First-principles data

## Mg₃Cd₂ZnS₆ (P3m1), Al substituting for Zn (Al_Zn), 1 in every 4 substituted
DD-RSH-CAM results
theoretical widest band gap in the vicinity of the Fermi level: 2.837 eV
theoretical energy gap between occupied and unoccupied states: 0.000 eV

## Cs₂SrCdAs₂ (P-4m2), Ra substituting for Cs (Ra_Cs), 1 in every 8 substituted
r²SCAN results
theoretical widest band gap in the vicinity of the Fermi level: 0.752 eV
theoretical energy gap between occupied and unoccupied states: 0.000 eV

## MgTa₂O₆ (P4₂/mnm)
HSE06 results
theoretical widest band gap in the vicinity of the Fermi level: 4.442 eV
theoretical energy gap between occupied and unoccupied states: 4.442 eV
expt.: optical gap 4.28 eV (at an unstated temperature, from the absorption edge in transmission, on a single crystal)

## ordered In₂S₁.₅Se₁.₅ (Cm), neutral In vacancy (V_In) (site 4 of 4), supercell of 30 atoms
HSE06 results
theoretical widest band gap in the vicinity of the Fermi level: 1.093 eV
theoretical energy gap between occupied and unoccupied states: 1.093 eV
net spin magnetisation per cell: 1 Bohr magnetons
largest local magnetic moment (spin contribution): 0.436 Bohr magnetons

## Rb₃AuSn₄ (Pmmn)
vdW-DF-C09 results
theoretical widest band gap in the vicinity of the Fermi level: 0.665 eV
theoretical energy gap between occupied and unoccupied states: 0.665 eV

## SnTi3O7 (P21/m), Tl substituting for Sn, 1 in 4
HSE06 results
theoretical widest band gap in the vicinity of the Fermi level: 1.284 eV
theoretical energy gap between occupied and unoccupied states: 1.284 eV
net spin magnetisation per cell: 1 Bohr magnetons
largest local magnetic moment (spin contribution): 0.176 Bohr magnetons

## ordered Sc₀.₂₅In₀.₅Ga₀.₂₅N (R3m), P substituting for N (P_N) (next to 3 Ga and 3 In), doped with 6.25% phosphorus
HSE06 results
theoretical widest band gap in the vicinity of the Fermi level: 1.317 eV
theoretical energy gap between occupied and unoccupied states: 1.317 eV

## PdSe6Br2 (P-1), Cl substituting for Br, 1 in 6
HSE06+D3(BJ) results
theoretical widest band gap in the vicinity of the Fermi level: 1.671 eV
theoretical energy gap between occupied and unoccupied states: 1.671 eV

## KYIn₂I₆ (R3), S substituting for I (S_I) (2-fold site), 1 in every 18 substituted
vdW-DF2 results
theoretical widest band gap in the vicinity of the Fermi level: 1.880 eV
theoretical energy gap between occupied and unoccupied states: 0.210 eV

## H6Cu3ZnO6Cl2 (P-3m1), neutral O vacancy, 36-atom cell
HSE06 results
remark: doubtful
theoretical widest band gap in the vicinity of the Fermi level: 1.826 eV

## stannite-type Cu₂ZnSnS₄, Hf substituting for Sn (Hf_Sn), 1 in every 4 substituted
sX-LDA results
theoretical widest band gap in the vicinity of the Fermi level: 1.597 eV
theoretical energy gap between occupied and unoccupied states: 1.597 eV

## LiCaCl3 (R3c), Y substituting for Ca, 1 in 6
r²SCAN results
theoretical widest band gap in the vicinity of the Fermi level: 5.491 eV
theoretical energy gap between occupied and unoccupied states: 0.468 eV